r2SCAN+U gives CoFeVO5 (cobalt iron vanadium oxide) (P-1, triclinic) a spin polarisation of a current along its best direction of 0.0 %, a largest altermagnetic splitting of 0.00 eV and a mean altermagnetic splitting of 0.000 eV. DFT (r2SCAN) predicts that YAuCl6 (yttrium gold chloride) (C2, monoclinic) has a magnetic moment of 0.0 μB/atom. DFT (r2SCAN) predicts that LiBe3O3F (R-3m, rhombohedral) has a formation energy of -3.0 eV/atom. DFT-PBE gives FeCl2 (C2221) a magnetic moment of 0.0 μB/atom. As measured, FeCl2 (R-3m) has a saturation moment per atom of 1.467 μB (single crystal, in a saturating field, 4.2 K, saturation magnetisation above the metamagnetic transition). GW (G0W0 from r2SCAN) predicts that intermetallic K4MgZnSn2 (C2/m, monoclinic) (start: r²SCAN) has a calculated band gap of 0.8 eV. DFT (r2SCAN) predicts that Ca3CdO4 (calcium cadmium oxide) (Cmmm, orthorhombic) has a magnetic moment of 0.0 μB/atom. HSEsol gives CsPbBr3 (cesium lead bromide) (Cmcm, orthorhombic) a calculated band gap of 4.0 eV. r2SCAN+rVV10 gives Pb10Si6O21Cl2 (P63/m) a magnetic moment of 0.0 μB/atom. DFT (r2SCAN) predicts that intermetallic Lu2YMg3 (P4/mmm, tetragonal) has a magnetic moment of 0.0 μB/atom. r2SCANh predicts that Mg5SeS4 (R3m) has a magnetic moment of 0.0 μB/atom. DFT (r2SCAN) gives intermetallic Hf2Zr2In (Cmmm, orthorhombic) a shear modulus of 51 GPa and a Young's modulus of 131 GPa. r2SCAN+rVV10 predicts that CsRh2Sb2 (cesium rhodium antimonide) (I4/mmm, tetragonal) has a formation energy of -0.6 eV/atom.